Calculated properties

tetragonal Ba2 N1 Sb1 Sr1 (P4/mmm, No. 123) | r2SCAN | density: 5.216 g/cm³ | mean distance to the nearest neighbour: 2.909 Å | lattice constant a: 5.497 Å | lattice constant c: 5.247 Å | mean distance from the Sb site to its 12 nearest neighbours: 3.829 Å
HfAuMg2 (F-43m) | r2SCAN | density: 9.235 g/cm³ | mean distance to the nearest neighbour: 2.915 Å | lattice constant a: 6.731 Å | mean distance from the Mg site to its 8 nearest neighbours: 2.915 Å
IrBiSe (P213) | r2SCAN | density: 12.49 g/cm³ | mean distance to the nearest neighbour: 2.610 Å | lattice constant a: 6.345 Å | mean distance from the Se site to its 4 nearest neighbours: 2.612 Å [expt.: density 12.82 g/cm³ (pyrite type, 298 K, ordered, X-ray density), a = 6.29 Å (pyrite type, 298 K, ordered)]
orthorhombic In2 S2 Se1 (Imm2, No. 44) | r2SCAN | density: 4.459 g/cm³ | mean distance to the nearest neighbour: 2.516 Å | lattice constant a: 3.980 Å | lattice constant b: 12.35 Å | lattice constant c: 5.649 Å | mean distance from the In site to its 4 nearest neighbours: 2.519 Å
B1 magnesium selenide, +1.2% uniaxial strain along [001] | r2SCAN | density: 4.159 g/cm³ | mean distance to the nearest neighbour: 2.729 Å | shortest distance from Se to its first shell of neighbours: 2.729 Å | longest distance from Se to its first shell of neighbours: 2.769 Å | mean transverse strain: -0.267 % [expt.: unstrained MgSe (rock salt, Fm-3m): density 4.21 g/cm³]
tetragonal Ag1 Ge2 Ni1 Y1 (I4̄m2, No. 119) | r2SCAN | density: 7.518 g/cm³ | mean distance to the nearest neighbour: 2.598 Å | lattice constant a: 4.116 Å | lattice constant c: 10.45 Å | mean distance from the Ag site to its 4 nearest neighbours: 2.487 Å
hexagonal tantalum tetraboride (P6₃/mmc, No. 194) | r2SCAN | density: 8.521 g/cm³ | mean distance to the nearest neighbour: 1.837 Å | lattice constant a: 2.974 Å | lattice constant c: 11.40 Å | mean distance from the Ta site to its 8 nearest neighbours: 2.371 Å
monoclinic ordered Al₀.₅Ga₀.₅PO₄ (Cm, No. 8) | r2SCAN | density: 3.647 g/cm³ | mean distance to the nearest neighbour: 1.636 Å | lattice constant a: 10.38 Å | lattice constant b: 3.480 Å | β of the conventional cell: 103.1 ° | mean distance from the P site to its first shell of neighbours: 1.642 Å
monoclinic S1 Se1 Zr1 (Cm, No. 8) | r2SCAN+D3(BJ) | density: 4.554 g/cm³ | mean distance to the nearest neighbour: 2.603 Å | lattice constant a: 25.20 Å | lattice constant b: 3.732 Å | lattice constant c: 6.451 Å | β of the conventional cell: 103.5 °
HfMo3C2N2 (P-3m1) | PBEsol | density: 10.23 g/cm³ | mean distance to the nearest neighbour: 2.179 Å | lattice constant a: 2.916 Å | lattice constant c: 11.43 Å | mean distance from the Hf site to its 6 nearest neighbours: 2.328 Å
monoclinic Ge3 Hf1 O8 (P2/m, No. 10) | r2SCAN | density: 7.182 g/cm³ | mean distance to the nearest neighbour: 1.907 Å | lattice constant a: 4.511 Å | lattice constant b: 2.963 Å | lattice constant c: 9.070 Å | β of the conventional cell: 90.33 °
rhombohedral ordered NbAs₀.₅P₀.₅ (R3m, No. 160) | PBEsol | density: 7.283 g/cm³ | mean distance to the nearest neighbour: 2.509 Å | lattice constant a: 3.509 Å | lattice constant c: 18.71 Å | mean distance from the Nb site to its 6 nearest neighbours: 2.560 Å
orthorhombic Au1 C1 N1 O1 (Cmcm, No. 63) | r2SCAN+D3(BJ) | density: 6.505 g/cm³ | mean distance to the nearest neighbour: 1.404 Å | lattice constant a: 3.229 Å | lattice constant c: 5.588 Å | mean distance from the Au site to its 2 nearest neighbours: 2.051 Å
orthorhombic selenium (Cmcm, No. 63) | r2SCAN+D3(BJ) | density: 4.488 g/cm³ | mean distance to the nearest neighbour: 2.160 Å | lattice constant a: 10.03 Å | lattice constant b: 5.562 Å | lattice constant c: 4.189 Å | mean distance from the Se site to its first shell of neighbours: 2.160 Å [expt.: Se (granular): density 4.8 g/cm³]
tetragonal Al5 Ni4 Ru1 (P4/mmm, No. 123) | r2SCAN | density: 6.459 g/cm³ | mean distance to the nearest neighbour: 2.500 Å | lattice constant a: 2.921 Å | lattice constant c: 14.18 Å | mean distance from the Ni site to its 14 nearest neighbours: 2.666 Å
monoclinic Cu3 Fe1 In2 S6 (C2, No. 5) | PBEsol (remark: not the ground state) | density: 4.735 g/cm³ | mean distance to the nearest neighbour: 2.297 Å | lattice constant a: 11.95 Å | lattice constant b: 5.408 Å | lattice constant c: 7.609 Å | β of the conventional cell: 107.5 °
tetragonal ordered Cd₀.₆Mg₀.₄Se₀.₂Te₀.₈ (I4̄m2, No. 119) | r2SCAN | density: 4.906 g/cm³ | mean distance to the nearest neighbour: 2.761 Å | lattice constant a: 4.562 Å | lattice constant c: 31.72 Å | mean distance from the Mg site to its 4 nearest neighbours: 2.708 Å
AgCu2Pt (P-6m2) | r2SCAN | density: 12.67 g/cm³ | mean distance to the nearest neighbour: 2.678 Å | lattice constant a: 2.728 Å | lattice constant c: 8.743 Å | mean distance from the Pt site to its 12 nearest neighbours: 2.694 Å
rock-salt tin monosulfide (Fm3̄m, No. 225) | PBEsol | density: 5.284 g/cm³ | mean distance to the nearest neighbour: 2.872 Å | lattice constant a: 5.744 Å | mean distance from the Sn site to its 6 nearest neighbours: 2.872 Å [expt.: a = 5.8 Å (diffraction); SnS (orthorhombic, Pnma): density 5.08 g/cm³]
Be3MgSeTe3 (R3m) | r2SCAN | density: 4.489 g/cm³ | mean distance to the nearest neighbour: 2.413 Å | lattice constant a: 4.031 Å | lattice constant c: 40.46 Å | mean distance from the Mg site to its 4 nearest neighbours: 2.700 Å
Na3O4F (I4/mmm) | r2SCAN | density: 2.659 g/cm³ | mean distance to the nearest neighbour: 1.826 Å | lattice constant a: 3.343 Å | lattice constant c: 16.98 Å | mean distance from the Na site to its first shell of neighbours: 2.440 Å
LaSc2Cu (P4mm) | r2SCAN | density: 4.984 g/cm³ | mean distance to the nearest neighbour: 2.990 Å | lattice constant a: 3.427 Å | lattice constant c: 8.292 Å | mean distance from the Sc site to its first shell of neighbours: 3.267 Å
SrMgAgAl2 (Imm2) | r2SCAN | density: 3.890 g/cm³ | mean distance to the nearest neighbour: 2.822 Å | lattice constant a: 4.423 Å | lattice constant b: 4.557 Å | lattice constant c: 11.60 Å | mean distance from the Ag site to its 5 nearest neighbours: 2.722 Å
cubic Pd1 Sr1 Te1 (F4̄3m, No. 216) | r2SCAN | density: 6.537 g/cm³ | mean distance to the nearest neighbour: 2.983 Å | lattice constant a: 6.888 Å | mean distance from the Sr site to its 4 nearest neighbours: 2.983 Å